DFT results

Crystal; Symmetry; Case; Theory; Result; expt.
Rb6As2TeSe3S4; P-1; -; DFT-HSE06; "computed smallest direct gap 2.50 eV; crystal density 3.39 g/cm3; E_hull (compound itself excluded from the hull) 9 meV/atom"; -
Sr2Mn2OSe2F2; I4/mmm; -; DFT-r2SCAN; computed smallest direct gap 1.84 eV; -
NiMn2O4; P2/m; -; r2SCAN+U; computed smallest direct gap 1.47 eV; -
spinel-type BeP2N4; -; -; DFT-HSE06; "computed smallest direct gap 5.31 eV; crystal density 4.04 g/cm3; E_hull (compound itself excluded from the hull) 228 meV/atom"; -
BeB2C2; Cc; -; DFT-HSE06; computed smallest direct gap 2.30 eV; -
Ba3GaWN5; P21; NSP calculation; DFT-r2SCAN; computed smallest direct gap 2.70 eV; -
LaBiSbO6; P21/c; -; r2SCAN+rVV10; computed smallest direct gap 0.97 eV; -
Li2BeCl4; Fd-3m; -; r2SCAN0; "computed smallest direct gap 8.31 eV; crystal density 2.24 g/cm3; E_hull (compound itself excluded from the hull) 45 meV/atom"; -
Cd3IrO6; R-3; -; DFT-HSE06; "computed smallest direct gap 1.72 eV; crystal density 7.76 g/cm3; E_hull (compound itself excluded from the hull) 29 meV/atom"; -
MgAl(PO4)F2; Pna21; -; DFT-HSE06; computed smallest direct gap 8.09 eV; -
InV3O8; C2; -; r2SCAN+U; computed smallest direct gap 1.33 eV; -
BaZnSbTe4; P-1; -; DFT-r2SCAN; computed smallest direct gap 1.44 eV; -
BaIn2O4; P63/mmc; -; r2SCANh; "computed smallest direct gap 2.72 eV; crystal density 6.08 g/cm3"; BaIn2O4 (monoclinic, P21/c): band gap 2.8 eV (powder, diffuse reflectance)
BiSnCl5; P21/c; -; r2SCAN+rVV10; computed smallest direct gap 2.54 eV; -
SiTeSe; C2/m; -; DFT-HSE06; computed smallest direct gap 1.76 eV; -
HfTi2O5; P21/c; -; DFT-HSE06; "computed smallest direct gap 1.30 eV; crystal density 6.83 g/cm3"; -